PET-OMat-S (machine-learned potential) run on WTi3Si4 (Pm, No. 6), under uniaxial strain of -1% in the [100] direction finished: E_strained − E_unstrained = 1.315 meV per atom, applied uniaxial stress (σ > 0 for tension) = -2.945 GPa
GW (G0W0 from PBEsol) run on BAs (F-43m, No. 216), in the BP lattice finished: calculated Eg^dir = 4.382 eV [experiment: unstrained BAs (zinc blende, F-43m): smallest direct gap 4.12 eV (300 K, spectroscopic ellipsometry)]
HSE06+D3(BJ) run on Al4BiAs2Sb (R3m) finished: calculated electronic band gap = 0.36 eV
MACE-MPA-0 (machine-learned potential) run on Sr2ScTaO6 (Amm2, No. 38) finished: mean atomic volume = 13.8 A^3/atom
PBEsol run on MnFePBr, two-dimensional structure finished: calculated electronic band gap = 0.00 eV
SevenNet-0 (machine-learned potential) run on Nb2CN (Imm2), +0.5% biaxial strain in the (001) plane finished: E_strained − E_unstrained = 1.036 meV per atom, ⟨σ∥⟩ (tension positive) = 2.878 GPa
PET-OMat-S (machine-learned potential) run on K3BaSe2Br (P4/mmm, No. 123) finished: formation energy from the elements = -1.48 eV per atom
r2SCAN run on Hf3Zr2N5 (Immm, No. 71), biaxially strained by +2% in the (100) plane finished: mean atomic volume = 12.0 A^3/atom